| Crystal | Space group | Case | Theory | Result | measured |
|---|---|---|---|---|---|
| Hg2GeO4 | Fddd | Sb on Ge's site | r2SCAN+rVV10 with HSE06 band edges | transition level above valence band (+1/0) 2.24 eV; transition level below conduction band (+1/0) 0.04 eV | - |
| La2AgAuSn2 | P3m1 | - | r²SCAN | field gradient Vzz (Au) 18.3 ×10²¹ V/m²; field gradient's asymmetry (Au) 0.00; quadrupole coupling size (Au) 242 MHz; highest NQR line (Au) 121 MHz | - |
| monoclinic Ti2CaS4 | No. 12 | - | r²SCAN | Curie temperature 135 K | - |
| chalcopyrite GaCuS2 | - | - | GW (G0W0@r2SCAN) | calculated least direct gap 2.16 eV; calculated band gap with spin-orbit coupling 2.15 eV; calculated least direct gap with spin-orbit coupling 2.15 eV | band gap = 2.4 eV, band gap = 2.5 eV (10 K, free-exciton photoluminescence) |
| orthorhombic PtPdRhHf | No. 47 | - | r²SCAN | field gradient Vzz (Pt) -10.8 ×10²¹ V/m²; field gradient's asymmetry (Pt) 0.32 | - |
| orthorhombic CuGd2O4 | No. 64 | - | r²SCAN | Neel temperature 202 K; mean field temperature 412 K; Curie Weiss temperature -25 K; magnon bandwidth 462 meV | CuGd2O4 (I4/mmm): Néel temperature = 6.5 K (for Gd, Gd sublattice ordering) |
| Ba2Sr6RhIr | Fm-3m | 193Ir Mössbauer spectrum | r²SCAN | isomer shift against Ir metal (Ir) 2.21 mm/s | - |
| monoclinic BaN | No. 12 | - | r2SCAN+rVV10 | rms displacement at 298 K (Ba, a) 0.101 Å; rms displacement at 298 K (Ba, b) 0.108 Å; rms displacement at 298 K (Ba, c) 0.109 Å; rms displacement at 298 K (N, a) 0.119 Å; rms displacement at 298 K (N, b) 0.123 Å; rms displacement at 298 K (N, c) 0.131 Å | - |